Calculated properties

Sc6Ni16Ge7 (Fm-3m) by r2SCAN → net magnetic moment 0.0 μB/atom
ZrTi2Pd4Sb4 (Pm) by r2SCAN → net magnetic moment 0.0 μB/atom
hexagonal LaCrGe3 (P63/mmc) by r2SCAN → net magnetic moment 0.0 μB/atom; vs measured: saturation moment per atom = 0.25 μB (hexagonal)
monoclinic K2CrPu2Se6 (C2/m) by r2SCAN+rVV10 → net magnetic moment 1.1 μB/atom
triclinic La3Re2O9 (P-1) by r2SCAN → net magnetic moment 0.0 μB/atom
CeYP2 (R-3m) by r2SCAN → net magnetic moment 0.2 μB/atom
columbite cobalt niobate by r2SCAN+U → net magnetic moment 0.3 μB/atom
Mn3Sn5Br16 (Cm) by r2SCAN+U+rVV10 → net magnetic moment 0.2 μB/atom